DFT results

compound  space group  case  functional  remark  result  observed
tetragonal tin monophosphide  I4mm, No. 107  -  GGA-PBE  -  D(E) averaged from about 0.2 eV below to about 0.2 eV above EF 0.262 states/eV per atom; average band velocity magnitude at EF 13.02 10⁵ m/s  -
cubic HfRu₃  Pm-3m, No. 221  -  GGA-PBE  -  D(E) averaged from about 0.2 eV below to about 0.2 eV above EF 1.194 states/eV per atom; average band velocity magnitude at EF 4.284 10⁵ m/s; largest single-site spin moment (m_max) 0.000 Bohr magnetons  -
monoclinic MnCo₃  C2/m, No. 12  -  LDA  doubtful: the run may have ended in a false, metastable or unconverged electronic or spin state  D(E) averaged from about 0.2 eV below to about 0.2 eV above EF 2.054 states/eV per atom; average band velocity magnitude at EF 2.175 10⁵ m/s; largest single-site spin moment (m_max) 0.000 Bohr magnetons  Co0.75Mn0.25 (alloy, Fm-3m): ordered moment 0.6 μB (for Co, average moment)
AlGaCdS4  -  sheet, on the lattice of AlGaMgS4  GGA-PBEsol  -  D(E) averaged from about 0.2 eV below to about 0.2 eV above EF 0.247 states/eV per atom  -
tetragonal LiCdH₂  P4/mmm, No. 123  -  GGA-PBEsol  -  D(E) averaged from about 0.2 eV below to about 0.2 eV above EF 0.169 states/eV per atom; average band velocity magnitude at EF 9.186 10⁵ m/s  -
tetragonal TiWZn₆  P4/mmm, No. 123  biaxial ε∥ = +3%, (001) plane  rev-vdW-DF2  -  D(E) averaged from about 0.2 eV below to about 0.2 eV above EF 0.381 states/eV per atom  -
PdRuCo8  P2/m  -3% biaxial strain in the (010) plane, other dimensions held  rev-vdW-DF2  -  D(E) averaged from about 0.2 eV below to about 0.2 eV above EF 1.340 states/eV per atom; spin polarization near the Fermi level -25.08 %; largest single-site spin moment (m_max) 1.559 Bohr magnetons  -
VNbS4  -  sheet, -2% uniaxial strain along a shortest lattice vector  WC  -  D(E) averaged from about 0.2 eV below to about 0.2 eV above EF 0.609 states/eV per atom; spin polarization near the Fermi level -21.21 %; largest single-site spin moment (m_max) 0.810 Bohr magnetons  -
tetragonal Pb₂BiTaO₆  P4/mmm, No. 123  -  revTPSS  -  D(E) averaged from about 0.2 eV below to about 0.2 eV above EF 0.163 states/eV per atom  -
hcp Ni  P63/mmc  -  WC  -  D(E) averaged from about 0.2 eV below to about 0.2 eV above EF 1.975 states/eV per atom; spin polarization near the Fermi level -82.34 %; largest single-site spin moment (m_max) 0.638 Bohr magnetons  Ni (Fm-3m): ordered moment 0.62 μB (for Ni, neutron scattering)
tetragonal Cu₂CrSnS₄  I-42m, No. 121  -  GGA-PBEsol  -  D(E) averaged from about 0.2 eV below to about 0.2 eV above EF 0.393 states/eV per atom; spin polarization near the Fermi level 72.51 %; largest single-site spin moment (m_max) 2.155 Bohr magnetons  -
layered lithium nickel oxide  R-3m, No. 166  (0001) plane strained biaxially by +1.6%, remaining dimensions unchanged  GGA-PBEsol  -  D(E) averaged from about 0.2 eV below to about 0.2 eV above EF 0.583 states/eV per atom; average band velocity magnitude at EF 1.597 10⁵ m/s; spin polarization near the Fermi level 99.84 %; largest single-site spin moment (m_max) 0.737 Bohr magnetons; total energy per atom referenced to zero strain 4.486 meV atom⁻¹; mean biaxial stress (tension positive) 5.885 GPa  -